First-principles data

Bi2B3Br3 (P1, #1)
functional: r²SCAN+rVV10
total magnetic moment per atom: 0.00 μB per atom

Ir3CuAl4 (Im-3m, #229)
functional: r²SCAN
total magnetic moment per atom: 0.00 μB per atom

Mg8MnMo15O32 (P-1)
functional: r²SCAN+U
total magnetic moment per atom: 0.00 μB per atom

Ag3AuRu2(SO4)6 (P-1, #2)
functional: r²SCAN
remark: the magnetic order is undecided
total magnetic moment per atom: 0.06 μB per atom

Zr2N2Po (C2/c, #15)
functional: r²SCAN
total magnetic moment per atom: 0.00 μB per atom

TlBa6Ru2Nb3O18 (P-3m1, #164)
functional: r²SCAN+rVV10
remark: the magnetic order is undecided
total magnetic moment per atom: 0.13 μB per atom

Ca8Pa7TeF48 (Fm-3m, #225)
functional: GGA-PBEsol
remark: the magnetic order is undecided
total magnetic moment per atom: 0.11 μB per atom

KCuP2S6 (I4/mcm, #140)
functional: r²SCAN
total magnetic moment per atom: 0.00 μB per atom

BeSiB2As4 (I-4)
functional: r²SCAN+rVV10
total magnetic moment per atom: 0.00 μB per atom

α-WB
functional: r²SCAN
total magnetic moment per atom: 0.00 μB per atom

NbRuSi2 (Pnnm)
functional: r²SCAN
total magnetic moment per atom: 0.00 μB per atom

Bi2SiO4S (Pca21)
functional: HSE
total magnetic moment per atom: 0.00 μB per atom

Ge3As4O12 (I-43d, #220)
functional: r²SCAN
total magnetic moment per atom: 0.00 μB per atom

Ta3Co2PtAu (Cmmm, #65)
functional: r²SCAN
total magnetic moment per atom: 0.00 μB per atom

cubic perovskite SrFeO3
functional: r²SCAN+U
total magnetic moment per atom: 0.80 μB per atom
lab value: saturation moment per atom = 0.7 μB (in a saturating field, 4 K, pulsed-field magnetization along [111])

Ca4AlTaO8 (P21/c, #14)
functional: r²SCAN
total magnetic moment per atom: 0.00 μB per atom

Zr3Ni5Pt4 (P-3m1, #164)
functional: r²SCAN
total magnetic moment per atom: 0.00 μB per atom

BaCa7Cu8N8 (I-4m2, #119)
functional: r²SCAN
total magnetic moment per atom: 0.00 μB per atom

Bi4W2TeO15 (P1)
functional: r²SCAN+U
total magnetic moment per atom: 0.00 μB per atom

Mn3Fe2Si3 (P63/mcm, #193)
functional: r²SCAN
total magnetic moment per atom: 1.61 μB per atom

Na3Sr2YW4Re2O24 (I-4, #82)
functional: HSE
total magnetic moment per atom: 0.00 μB per atom

KNa2In(PO4)2 (P-3)
functional: r²SCAN+rVV10
total magnetic moment per atom: 0.00 μB per atom

GdFeO3 (Pnma)
functional: r²SCAN
remark: the magnetic order is undecided
total magnetic moment per atom: 0.00 μB per atom
lab value: saturation moment per atom = 0.0098 μB (orthoferrite, in a saturating field, weak ferromagnetic moment of canted antiferromagnet)

Na3Li3Sb2 (P-3m1, #164)
functional: r²SCAN+rVV10
total magnetic moment per atom: 0.00 μB per atom